Formula; Space group; Case; Theory; Remark; V/N [Å3/atom]; lab value
monoclinic cobalt tin telluride (CoSnTe); P2_1/c; -; PBEsol; -; 19.9; -
monoclinic C2H7ClN4O5; P2_1/c; at 2 GPa; HSE06+D3(BJ); -; 8.7; -
cubic magnesium cadmium hydride (Mg2CdH6); Fm-3m; -; r²SCAN; -; 9.3; -
cubic TaCu2 intermetallic; Fd-3m; +0.8% biaxial strain in the (110) plane; r²SCAN; -; 13.6; -
tetragonal La3Ga intermetallic; P4/mmm; -; HSE06; doubtful: it relaxed to a cell whose proportions differ from the given one's by over 8%; 33.0; -
fcc chromium; -; -; ADP (force field); -; 13.4; volume 12.46 Å³/atom (diffraction)
tetragonal cobalt distannide; I4/mcm; -; SevenNet-l3i5 (machine-learned potential); -; 18.6; volume 18.42 Å³/atom (diffraction)
rhombohedral lithium lead phosphide (Li4PbP2); R-3m; -; r²SCAN; -; 19.1; -
rock-salt titanium carbide; -; -0.5% uniaxial strain along [110]; GFN1-xTB (tight binding); -; 9.8; unstrained TiC (Fm-3m): volume 10.13 Å³/atom (diffraction)
monoclinic arsenic telluride; -; -0.8% biaxial strain in the (100) plane; rev-vdW-DF2; -; 28.4; unstrained As2Te3 (C2/m): volume 28.47 Å³/atom (diffraction)
trigonal Ta2WSiC4; P3m1; -; PBEsol; -; 12.7; -
La6BiSbO6; Cm; -; MACE-MPA-0 (machine-learned potential); -; 22.4; -
HgSe; R3m; -; r²SCAN; -; 29.7; HgSe (F-43m): volume 27.98 Å³/atom (diffraction)
tetragonal ZrIr2Au intermetallic; P4/mmm; -1% uniaxial strain along [001]; r²SCAN; -; 16.2; -
orthorhombic TiWNi2Al4 intermetallic; Pmm2; -; PBEsol; -; 13.7; -
tetragonal Ru4CuAl5 intermetallic; P4/mmm; +3% uniaxial strain along [100]; PET-OMAD-S (machine-learned potential); -; 13.2; -
La2Mo4O15; P21/c; +1% biaxial strain in the (001) plane; PBEsol; -; 14.7; -
tetragonal tungsten silicide (W3Si2); P4/mbm; +1% biaxial strain in the (001) plane; r2SCAN+SOC; -; 14.4; -
trigonal titanium tin sulfide (TiSn2S6); P-31m; -; rev-vdW-DF2; -; 21.9; -
tetragonal rubidium copper carbide (RbCuC2); P4_2/mmc; -; MACE-MPA-0 (machine-learned potential); -; 23.7; volume 25.13 Å³/atom (diffraction)
IrAl8; I4/mmm; -2.25% biaxial strain in the (110) plane; PET-OMAD-S (machine-learned potential); -; 14.8; -
tetragonal AgIn3P2Te2; P-4m2; -; PBEsol; -; 28.8; -
TaNi2B4; Immm; at 4.5 GPa; HSE03; -; 8.4; -
Na2InBO4; I-4; -; PBEsol; -; 11.9; -